- SiB6 [Pm-3m]: vdW-DF3-opt2 theoretical bandgap 0.00 eV; vs experiment: SiB6 (Pnnm): band gap = 0.5 eV (approximate)
- L12 PdAu3 [Pm-3m]: vdW-DF2 cell volume per atom 19.5 Å^3/atom
- tetragonal BiClO, geometry from r2SCAN plus rVV10 nonlocal correlation: DD-RSH-CAM with spin-orbit coupling theoretical min. direct gap 4.30 eV; vs experiment: smallest direct gap = 3.5 eV (298 K, optical absorption)
- tetragonal Au₂Er [I4/mmm]: MS2 cell volume per atom 19.6 Å^3/atom; vs experiment: volume = 19.94 Å³/atom (diffraction)